Simulation summary

Task: estimate the r2SCAN+D4 result for HgNbVO6 (C2/m).
Answer: cell volume per atom 13.6 Å³/atom

Q: What does r2SCAN+rVV10 give for SrSnN2 (I-42d, tetragonal)?
A: The cell volume per atom is 16.7 Å³/atom.

Task: estimate the r2SCAN+rVV10 result for LiBe2F5 (C2, monoclinic).
Answer: cell volume per atom 10.4 Å³/atom

Task: estimate the PBE result for Mo3Rh (Pm-3n, cubic).
Answer: cell volume per atom 15.4 Å³/atom

Task: estimate the r2SCAN result for Lu2ScRuC4 (Immm, orthorhombic).
Answer: cell volume per atom 12.4 Å³/atom

Task: estimate the r2SCAN result for Mg2Ga2H (Amm2, orthorhombic).
Answer: cell volume per atom 16.3 Å³/atom

Task: estimate the r2SCAN+rVV10 result for GeS (germanium monosulfide) (Cmc2_1, orthorhombic).
Answer: cell volume per atom 20.6 Å³/atom
Measurements on GeS (Pnma) find a volume of 20.54 Å³/atom (diffraction).

Task: estimate the r2SCAN+rVV10 result for K3Cu3As2 (R-3m, rhombohedral).
Answer: cell volume per atom 23.8 Å³/atom

Task: estimate the r2SCAN+rVV10 result for Rb2NaYCl6 (Fm-3m).
Answer: cell volume per atom 29.3 Å³/atom

Q: What does r2SCAN give for Ag3Cl4 (Pm-3m, cubic)?
A: The cell volume per atom is 22.0 Å³/atom.

Task: estimate the r2SCAN+rVV10 result for Sr2NiTiO6 (Fm-3m).
Answer: cell volume per atom 11.0 Å³/atom

Task: estimate the r2SCAN+rVV10 result for ScNi4In (F-43m).
Answer: cell volume per atom 13.2 Å³/atom